DFT results

crystal, symmetry, system, functional, V/N [Å3/atom], measured
GaAs, P42/mnm, -, GGA-PBEsol, 23.9, GaAs (F-43m): volume 22.59 Å³/atom (diffraction)
xenotime-type lutetium phosphate, -, P = 4 GPa, GGA-PBEsol, 11.1, LuPO4 (I41/amd) at ambient pressure: volume 11.45 Å³/atom (diffraction)
MgCd3TeS3, No. 8, -, r²SCAN, 26.9, -
Zr2CN4, No. 164, -, LDA, 12.1, -